[r²SCAN+U] manganese dioxide (No. 60): computed energy gap = 0.88 eV [experimental value: MnO2 (P42/mnm): band gap 0.26 eV (powder)]
[r2SCAN] CsBeVS3 (No. 63): computed energy gap = 0.55 eV
[r2SCAN] Cu2Al2O5 (No. 13): computed energy gap = 0.58 eV
[HSE06] Cd4Nb2O9 (No. 165): computed energy gap = 3.87 eV
[HSE06] Mg2Cr3VTe8 (R-3m): computed energy gap = 0.00 eV
[r²SCAN+rVV10] Hf2Te5 (R-3m): computed energy gap = 0.00 eV
[HSE06] LiSrAs (No. 62): computed energy gap = 1.69 eV
[HSE06] AgCd2(PO4)2 (No. 108): computed energy gap = 2.00 eV
[r2SCAN] strontium gallium tantalate (No. 87): computed energy gap = 4.61 eV
[r2SCAN] InMoN2 (C2/m): computed energy gap = 0.00 eV
[HSE06] ZnGe(NH3)2(NH)S2 (No. 146): computed energy gap = 3.08 eV
[r2SCAN] BaSrBi2OSe4 (No. 11): computed energy gap = 1.61 eV